At the RS-DDH level, NaI2 (space group C2/m) shows a calculated bandgap energy of 3.26 eV.
According to LDA, CuAuRb2Se2 (space group C2/m) has a lowest zone-center optical phonon frequency (negative if imaginary) of 23.28 cm^-1.
At the SevenNet-0 (machine-learned potential) level, Pb4Al4Sc3Y (space group Cm) (remark: without LO-TO splitting) shows a highest optical phonon frequency at Γ of 279 cm^-1.
At the HSE06 level, chalcopyrite AlCuSe2 (+0.75% uniaxial deformation along [110]) (remark: without LO-TO splitting) shows a highest optical phonon frequency at Γ of 368 cm^-1.
At the PBEsol level, AlZn2NaS4 (space group I-42m) shows an average volume per atom of 20.8 Å³ per atom.
At the PBEsol level, Ba2Mg (space group I4/mmm) (remark: doubtful) shows an intraband plasma energy for polarisation parallel to the c axis of 2.502 eV.
According to PBEsol, ZrLa2CaO6 (space group R3) has an average electron effective mass of 1.04 m₀.
At the r2SCAN level, SrAgBi (space group P63mc) shows a lowest zone-center optical phonon frequency (negative if imaginary) of 20.29 cm^-1.
At the LDA level, Ga3AlNAs3 (space group Pm) (+1% biaxial strain in the (001) plane) shows a lowest zone-center optical phonon frequency (negative if imaginary) of 46.46 cm^-1.
According to HSE06, PtTi3 (space group Pm-3n) (under 4.5 GPa) has an average volume per atom of 15.4 Å³ per atom. In the lab, PtTi3 (Pm-3n) at ambient pressure shows a volume of 15.91 Å³/atom (diffraction).
According to r2SCAN, Al2B5N6P (space group R3m) (+3% biaxial strain in the (0001) plane) has a ΔE vs. the undeformed cell of 25.22 meV/atom and a mean in-plane stress σ_∥ (positive = tensile) of 16.11 GPa.
At the PET-MAD-S 1.6 (machine-learned potential) level, ordered Mg0.75Cd0.25S0.25Se0.25Te0.5 (space group Cm) shows a G_VRH of 16.01 GPa, a Young's modulus E in the Hill approximation of 42.80 GPa, a Poisson's ratio (Voigt–Reuss–Hill average) of 0.337, a polycrystalline P-wave velocity of 4.078 km s⁻¹, an aggregate shear-wave velocity V_S of 2.023 km s⁻¹ and a Debye temperature derived from elastic moduli of 219.3 K.
According to TASK, ordered Ba0.25Sr0.75BrI (space group I4mm) has an average electron effective mass of 0.51 m₀.
According to r²SCAN+D3(BJ), Ga2Te2Se (space group Cm) has a mean bond length at the Se site for 3-fold coordination of 2.536 Å and a mean bond length at the Te site for 3-fold coordination of 2.695 Å.
According to r²SCAN+D4, K2SCl4Br2 (space group I4/m) (remark: doubtful: it includes the strain energy of another functional's geometry) has an E_f of -1.17 eV atom⁻¹.
According to SevenNet-0 (machine-learned potential), ZnTi4C2S (space group P-6m2) has a bulk modulus B_0 of 126 GPa.
According to r2SCAN, Ti6Si2C (space group P-62m) has an average volume per atom of 14.1 Å³ per atom.
At the LDA (VWN) level, Rh5Zr (space group P2/m) shows an average DOS within approximately ±0.4 eV of the Fermi level of 1.118 states/eV per atom.
At the TM level, ZrTi3S8 (space group R-3m) (at 1.5 GPa) shows an average volume per atom of 19.5 Å³ per atom.
At the SCAN0 level, Zn3HgSe4 (space group P-43m) (remark: doubtful: it includes the strain energy of another functional's geometry) shows a ΔH_mix relative to ZnSe (F-43m) and HgSe (F-43m) of 11.95 meV/atom.
At the HSE06 level, Mg3N2 (space group P63/mmc) ((0001) plane strained biaxially by -1.5%) shows an average volume per atom of 12.2 Å³ per atom.
At the HSE06 level, ordered Rb0.5Na0.5Mg0.25Zn0.75As (space group Fmm2) (under 1.5 GPa) (remark: without LO-TO splitting) shows a highest optical phonon frequency at Γ of 310 cm^-1.
According to HSE06, Cu2IrFe (space group P4mm) (remark: not the ground state; without LO-TO splitting) has a highest optical phonon frequency at Γ of 249 cm^-1.
At the SevenNet-0 (machine-learned potential) level, GaCo4Lu (space group F-43m) shows an E_f of -0.24 eV atom⁻¹.
At the HSE06 level, CsKPdCl4 (space group Pmmm) shows a calculated E_g^dir of 3.241 eV.
According to r2SCAN, Cs3KAu2P2 (space group Pm) has an average electron effective mass of 0.43 m₀.
According to PBEsol, CaIrSn (space group P4/nmm) (at 1.5 GPa) has a calculated bandgap energy of 0.00 eV.
At the HSE06 level, MoBr3 (space group C2/m) shows a calculated bandgap energy of 3.29 eV.
According to r2SCAN, CsLiMnTe2 (space group I-4m2) (+1.6% biaxial strain in the (001) plane, other dimensions held) (remark: not the ground state) has a calculated bandgap energy of 1.47 eV.
According to HSE06, HfTl2Br6 (space group C2/m) has a mean bond length between the Hf site and its 6 nearest neighbours of 2.615 Å.
According to HSE12s, In3Ni3Rh3ScY2 (space group Imm2) ((010) plane strained biaxially by +1%, remaining dimensions unchanged) has a calculated bandgap energy of 0.00 eV.
At the HSE06 level, YNbO4 (space group I41/amd) shows a calculated E_g^dir of 5.650 eV. Experiment gives YNbO4 (C2/c) a band gap of 4.1 eV (powder, absorption edge and luminescence excitation).